Calculated properties

laurionite-type BaHOI, $\mathrm{Y_{Ba}}$, 1 out of 8 by DD-r²SCANH -> calculated largest energy gap near the Fermi level 4.066 eV, calculated occupied-unoccupied gap 1.995 eV, total spin moment per cell 1 Bohr magnetons
monoclinic Cd$_{5}$MgTe$_{6}$ (space group P2), $\mathrm{Mg_{i}}$ (q = 0), periodic cell with 24 atoms by optB86b-vdW -> calculated largest energy gap near the Fermi level 0.759 eV, calculated occupied-unoccupied gap 0.000 eV
wurtz-stannite FeCu$_{2}$SiS$_{4}$ by HISS -> calculated largest energy gap near the Fermi level 2.745 eV, calculated occupied-unoccupied gap 2.745 eV, largest atomic spin magnetic moment 3.536 Bohr magnetons; vs observed: ordered moment = 2.9 μB (for Fe, give or take 0.1, at 2 K, by neutron diffraction, on a powder)
triclinic CaAsSe$_{3}$ (space group P1) by RS-DDH -> calculated largest energy gap near the Fermi level 1.917 eV, calculated occupied-unoccupied gap 1.917 eV